Simulation summary

Te2O2I7Br (P1)
functional: DD-r2SCANH
computed smallest valence-to-conduction band gap at the same k-point: 2.393 eV

ScY2AlN4 (P2/m)
functional: HSE06
computed smallest valence-to-conduction band gap at the same k-point: 1.254 eV
directional harmonic mean hole mass ⟨1/mh*⟩⁻¹: 0.371 m₀

BaCu2S2 (I41/amd)
functional: DD-r2SCANH
computed smallest valence-to-conduction band gap at the same k-point: 3.137 eV
experimental value: BaCu2S2 (α, Pnma): band gap 2.3 eV

MgAgInTe₃ (Cm, no. 8)
functional: vdW-DF
computed smallest valence-to-conduction band gap at the same k-point: 0.225 eV

HfSiO4 (I41/a), on the lattice of TiSiO4
functional: HISS
computed smallest valence-to-conduction band gap at the same k-point: 8.235 eV

mohite (Cu₂SnS₃), -1% uniaxial deformation along [001]
functional: HSE06
computed smallest valence-to-conduction band gap at the same k-point: 0.541 eV

InAl₂BP₄ (R3m, no. 160)
functional: PBEsol+SOC
remark: doubtful: the gap is so narrow that the bands may be crossed or inverted
computed smallest valence-to-conduction band gap at the same k-point: 0.090 eV

ordered Na₀.₅Li₀.₅InTe₂ (I-4, no. 82), +3% [001]/[100] shear strain
functional: HSE06
computed smallest valence-to-conduction band gap at the same k-point: 2.128 eV

ordered In₀.₅Al₀.₅N (R3m, no. 160), (10-10) in-plane biaxial strain of +1.5%
functional: HSE06
computed smallest valence-to-conduction band gap at the same k-point: 1.740 eV
experimental value: In0.5Al0.5N (alloy, wurtzite, P63mc): optical gap 2.56 eV (film, sputtered on sapphire, degenerate n-type 10^20-10^21 cm-3, Burstein-Moss shifted)

BaO (P63/m)
functional: PBEsol+D3(BJ)
computed smallest valence-to-conduction band gap at the same k-point: 1.969 eV
experimental value: BaO (NaCl type, Fm-3m): smallest direct gap 3.98 eV (single crystal, 2 K, direct gap at X point)

LiZrPdIn (F-43m), on the lattice of LiTiPdIn
functional: HSE06
computed smallest valence-to-conduction band gap at the same k-point: 1.625 eV

Ga₆N₅As (P31m, no. 157)
functional: LDA
computed smallest valence-to-conduction band gap at the same k-point: 1.052 eV

Zn2Y2Cu2As3P (Cm), -2% biaxial strain in the (001) plane
functional: r2SCANh+SOC
computed smallest valence-to-conduction band gap at the same k-point: 0.267 eV
strain energy per atom: 6.951 meV atom⁻¹
average in-plane stress (tensile positive): -3.026 GPa

Cd3HgS2Se2 (R3m)
functional: MS-PBEl
computed smallest valence-to-conduction band gap at the same k-point: 0.337 eV

BeZnSe₂ (R-3m, no. 166)
functional: HISS
remark: doubtful
computed smallest valence-to-conduction band gap at the same k-point: 0.889 eV

Lu₂PbI₂ (R-3m, no. 166)
functional: r2SCAN
computed smallest valence-to-conduction band gap at the same k-point: 0.927 eV

SrPbS₂O₈ (P-3m1, no. 164)
functional: PBEsol+D3(BJ)
computed smallest valence-to-conduction band gap at the same k-point: 4.205 eV

ordered ZnS₀.₅Se₀.₅ (P6₃mc, no. 186)
functional: r2SCAN
computed smallest valence-to-conduction band gap at the same k-point: 2.050 eV

chalcopyrite AgTlSe₂ (I-42d, no. 122)
functional: r2SCAN+SOC
remark: doubtful: the gap is so narrow that the bands may be crossed or inverted
computed smallest valence-to-conduction band gap at the same k-point: 0.029 eV

r-BN (R3m), -0.75% biaxial strain in the (0001) plane
functional: HSE06
computed smallest valence-to-conduction band gap at the same k-point: 6.180 eV
experimental value: BN (hexagonal (layered), P63/mmc): smallest direct gap 6.42 eV (film, 300 K, photocurrent excitation spectroscopy)

GaAl₅P₆ (P-4m2, no. 115), at p = 1 GPa
functional: evGW@r2SCAN
computed smallest valence-to-conduction band gap at the same k-point: 2.484 eV

SrCaAuSb (F-43m, no. 216)
functional: PBE0
computed smallest valence-to-conduction band gap at the same k-point: 1.219 eV

ordered Ge₀.₂₅Si₀.₇₅ (P-6m2, no. 187), at the lattice parameters of SnSi₃
functional: HSE06
computed smallest valence-to-conduction band gap at the same k-point: 1.014 eV

K₂MgH₄ (I4/mmm, no. 139)
functional: SCAN0
computed smallest valence-to-conduction band gap at the same k-point: 5.942 eV